DFT results

When Mn₇OF₁₂ (P-4) is calculated with r2SCAN+U+rVV10, the density is 1.80 g/cm3 and the energy above the convex hull of competing phases is 297 meV/atom.

When Ba₂TiSiP₄ (F222) is calculated with r2SCAN, the formation energy from the elements is -0.95 eV per atom.

When Ti₂Pt₃Ag (Pbcm) is calculated with r2SCAN, the formation energy from the elements is -0.82 eV per atom.

When Cu₈Mg₃O₁₆ (P-4) is calculated with r2SCAN (remark: the magnetic order is undecided), the largest atomic magnetic moment is 0.21 μ_B, the saturation magnetization is 0.08 T, the magnitude of the spin polarization at the Fermi level is 100 % and the energy advantage of parallel spin alignment over the best alternative arrangement is 2 meV per magnetic atom.

We ran r2SCAN on Ni₂Sb₂Te₅ (P3) and found that its density is 6.55 g/cm3, its energy above the convex hull of competing phases is 46 meV/atom, its energy of cohesion is 3.02 eV per atom and its DOS at the Fermi level is 0.37 per eV per atom.

We ran r2SCAN+U on Ba₂MnF₇ (C2/c) (remark: the magnetic order is undecided) and found that its largest atomic magnetic moment is 3.26 μ_B, its saturation magnetization is 0.30 T and its energy advantage of parallel spin alignment over the best alternative arrangement is 0.0 meV per magnetic atom.

When AuNbSe4 (P63/mmc) is calculated with r2SCAN+rVV10, the volume per atom is 22.3 Å³ per atom.

When ZrSnS4 (P3m1) is calculated with r2SCAN+rVV10, the volume per atom is 23.1 Å³ per atom.

We ran r2SCAN on SrNb₂ (P2₁/m) and found that its magnetization M is 0.02 Bohr magnetons per atom.

When MgSc₂ZrO₆ (Ibca) is calculated with r2SCAN, the formation energy from the elements is -3.61 eV per atom.

We ran HSE06 on BiRuO₄ (Fdd2) and found that its calculated band gap is 0.00 eV.

We ran r2SCAN on V₉TlSn₂ (P-3c1) and found that its elastic shear modulus is 67 GPa and its Young's modulus is 169 GPa.

When SrMgZr₃CN₄ (R3m) is calculated with r2SCAN, the formation energy from the elements is -1.43 eV per atom.

When InAl₂As₃ (Imm2) (light: lamp, lifetime: 1, gap: HSE06, bands: semilocal) is calculated with HSE06, with r2SCAN's spin-orbit correction, the calculated absorber band gap in the cell is 1.82 eV.

When Ca₂(BO₃)F (Pnma) is calculated with diffusion Monte Carlo on cohesion (with LDA's fixed nodes), the cohesive energy E_coh from diffusion quantum Monte Carlo is 6.11 eV per atom.

When Rb₇Li₅Cd₃Mn₂Fe₂Se₁₄ (F222) is calculated with HSE06, the calculated band gap is 2.30 eV.

We ran r2SCAN on TiMn₂ (Cmcm) and found that its formation energy from the elements is -0.10 eV per atom. Measurements on TiMn2 (P63/mmc) find a formation enthalpy of -86.75 kJ/mol (298 K, drop calorimetry).

We ran r2SCAN on chromium monosilicide (100) (P2₁3) and found that its surface energy per unit area is 1.91 J m-2.

When LaNb₃Ga₂B₄ (C2/m) is calculated with r2SCAN, the magnetization M is 0.00 Bohr magnetons per atom.

We ran HSE06, with r2SCAN's spin-orbit correction on Cd₂SnGeP₄ (I-4) and found that its calculated absorber band gap in the cell is 1.40 eV.

We ran r2SCAN on aluminum metaborate (C2/c) and found that its formation energy from the elements is -2.65 eV per atom.

When BaSnMoO₆ (P-1) is calculated with r2SCAN, the formation energy from the elements is -2.40 eV per atom.

We ran r2SCAN+U on pyrochlore Gd₂Mn₂O₇ and found that its elastic shear modulus is 114 GPa and its Young's modulus is 287 GPa.

We ran r2SCAN on Ho3Ta5Os8 (Pm-3m) and found that its volume per atom is 16.9 Å³ per atom.